{"compound": "rhombohedral Sc4O4N", "space_group": "#166", "method": "PBEsol", "ΔEf [eV atom⁻¹]": -3.12}
{"compound": "triclinic CsMgMnSbO6", "space_group": "#2", "method": "PBEsol", "net spin moment [Bohr magnetons per atom]": 0.00}
{"compound": "monoclinic manganese bismuth selenide", "space_group": "#12", "method": "HSE06", "calculated band-gap energy [eV]": 1.46}
{"compound": "tetragonal CsNbTeO6", "space_group": "#91", "system": "(1 1 3)-oriented surface", "method": "r2SCAN", "surface energy γ [J m⁻²]": 1.04}
{"compound": "tetragonal Li2In3GaAs2Te2Se2", "space_group": "#115", "method": "HSE06", "calculated band-gap energy [eV]": 0.88}
{"compound": "cubic Y4Pt2N (yttrium platinum nitride)", "space_group": "#227", "method": "r2SCAN", "atomic volume [Å³ per atom]": 20.6}
{"compound": "rhombohedral NaAlS2 (sodium aluminum sulfide)", "space_group": "#166", "method": "r2SCAN+rVV10", "elastic shear modulus [GPa]": 46, "Young's modulus [GPa]": 113}
{"compound": "KGaAs2O7", "space_group": "P-1", "method": "r2SCAN", "atomic volume [Å³ per atom]": 13.9, "expt.": "volume 13.77 Å³/atom (293 K, diffraction)"}
{"compound": "BeGaAsTe", "space_group": "R3m", "method": "r2SCAN", "atomic volume [Å³ per atom]": 22.7}
{"compound": "tetragonal MgHgSi2N4", "space_group": "#82", "system": "(1 1 0)-oriented surface", "method": "r2SCAN", "surface energy γ [J m⁻²]": 1.92}
{"compound": "tetragonal BaHgS2 (barium mercury sulfide)", "space_group": "#140", "method": "r2SCAN+rVV10", "net spin moment [Bohr magnetons per atom]": 0.00}
{"compound": "tetragonal Bi2Ge2O7", "space_group": "#122", "method": "G0W0 with spin-orbit coupling", "calculated band-gap energy [eV]": 3.65}
{"compound": "ThTi2O6", "space_group": "C2/m", "method": "r2SCAN", "mass per unit volume [g/cm³]": 6.07, "energy relative to competing phases [meV atom⁻¹]": 0, "cohesion energy [eV atom⁻¹]": 7.21, "expt.": "density 6.08 g/cm³ (synthetic, solid-state reaction at 1610 C, X-ray diffraction)"}
{"compound": "rhombohedral Al3O3N", "space_group": "#166", "method": "the study of doping limits (r2SCAN, against HSE06's band edges)", "CBM energy minus n-type Fermi-level pinning energy [eV]": 1.34, "Fermi-level limit for hole doping, measured upward from the top of the valence band [eV]": 2.91}
{"compound": "tetragonal sodium bismuth disulfide", "space_group": "#141", "method": "r2SCAN+rVV10", "mass per unit volume [g/cm³]": 5.36, "energy relative to competing phases [meV atom⁻¹]": 21, "cohesion energy [eV atom⁻¹]": 3.32}
{"compound": "tetragonal Hf3TiPoTe", "space_group": "#99", "method": "LDA", "ΔEf [eV atom⁻¹]": -0.40}
{"compound": "tetragonal intermetallic Rh3Ga2Sn", "space_group": "#123", "method": "r2SCAN", "atomic volume [Å³ per atom]": 14.7}
{"compound": "triclinic Sr24MoSi7O7N", "space_group": "#1", "method": "r2SCAN+rVV10", "mass per unit volume [g/cm³]": 4.08, "cohesion energy [eV atom⁻¹]": 4.07}
{"compound": "tetragonal LaCo8NiSi4 (lanthanum cobalt nickel silicide)", "space_group": "#140", "method": "r2SCAN", "compression modulus [GPa]": 191}
{"compound": "rhombohedral CuScHf3Ge4Se12", "space_group": "#160", "method": "r2SCAN+D4", "compression modulus [GPa]": 32}
{"compound": "cubic KTeO3", "space_group": "#225", "method": "r2SCAN+rVV10", "compression modulus [GPa]": 152}
{"compound": "rhombohedral intermetallic MnPt4", "space_group": "#166", "method": "r2SCAN", "mass per unit volume [g/cm³]": 18.45, "energy relative to competing phases [meV atom⁻¹]": 10, "cohesion energy [eV atom⁻¹]": 5.60, "total density of states (TDOS) at EF [per eV per atom]": 0.85}
{"compound": "CaScGe", "space_group": "I4/mmm", "method": "r2SCAN", "mass per unit volume [g/cm³]": 3.54, "cohesion energy [eV atom⁻¹]": 4.06, "total density of states (TDOS) at EF [per eV per atom]": 0.393}
{"compound": "MnNb2O6", "space_group": "P21/c", "method": "r2SCAN", "elastic shear modulus [GPa]": 39, "Young's modulus [GPa]": 104}